| Crystal | Space group | System | Functional | Result | measured |
|---|---|---|---|---|---|
| Rb2SiF6 | Fm-3m | under uniaxial strain of +1% in the [111] direction | GGA-PBEsol | softest optical mode frequency at q = 0 (negative if unstable) 63.69 cm⁻¹; average ε∞ 1.945; static refractive index n(0) averaged over directions 1.395; birefringence (ne − no) 0.000 | unstrained Rb2SiF6 (Fm-3m): refractive index = 1.3534 (at 589 nm) |
| alpha-SnO | - | biaxially strained by -1.2% in the (001) plane | rev-vdW-DF2 | softest optical mode frequency at q = 0 (negative if unstable) 113.2 cm⁻¹ | - |
| ordered Si0.75Ge0.25O2 | C2 | - | GGA-PBEsol | cell volume per atom 14.5 Å3/atom | - |
| Hf2VN3 | I4/mmm | - | GGA-PBE | magnetic moment 0.25 μB per atom | - |
| ordered Mg0.25Cd0.25Zn0.5O | Pm | - | LDA | CBM effective mass 0.17 m0 | - |
| 1:2 ordered perovskite Ba3MgNb2O9 | - | - | LDA (VWN) | theoretical direct band gap 2.953 eV | - |
| Cd2Be2ZnTe5 | R3m | - | SevenNet-0 (machine-learned potential) | heat of formation -0.39 eV atom⁻¹ | - |
| AlScHf2O7 | C2 | - | MACE-MPA-0+D3(BJ) (machine-learned potential) | softest optical mode frequency at q = 0 (negative if unstable) 114.4 cm⁻¹ | - |
| RbAg3BrICl2 | P4/mmm | - | HSE06@PBE | theoretical direct band gap 3.218 eV | - |
| Mg2SiO4 | Fd-3m | - | GGA-PBEsol | length of lattice vector a 8.077 angstrom; mass density 3.547 g/cm³; average nearest-neighbor distance 1.785 angstrom; min. Mg–1NN distance 2.064 angstrom; longest center-to-vertex distance in the Mg coordination polyhedron 2.064 angstrom | a = 8.075 Å (ringwoodite (spinel), synthetic), density = 3.563 g/cm³ (ringwoodite) |
| Al4P3N | P-43m | - | PBE+D3 | polycrystalline Poisson's ratio ν (Hill average) 0.266; empirically estimated Vickers hardness 8.619 GPa; longitudinal wave speed cL in a polycrystal 8.364 km s⁻¹; transverse acoustic velocity vT in polycrystalline form 4.723 km s⁻¹; ΘD (elastic) 603.3 K | - |
| LaNbO4 | P21/c | - | HSE06@PBE | theoretical electronic band gap 4.00 eV | LaNbO4 (C2/c): optical gap = 4.35 eV (from a fit that allows for excitons, at an unstated temperature, by diffuse reflectance, on a powder) |
| TaNbO5 | C2/m | - | r²SCAN | cell volume per atom 13.8 Å3/atom | - |
| C16 Al2Cu | - | - | rev-vdW-DF2 | theoretical electronic band gap 0.00 eV | band gap = 0 eV (Al2Cu type, a metal, no gap) |
| WAl2 | I41/amd | under 4 GPa pressure | GGA-PBE | DOS near EF (about ±0.4 eV) 0.705 states/eV per atom | - |
| InGeSbTe4 | I-4m2 | under 4 GPa pressure | r²SCAN | DOS near EF (about ±0.2 eV) 0.304 states/eV per atom | - |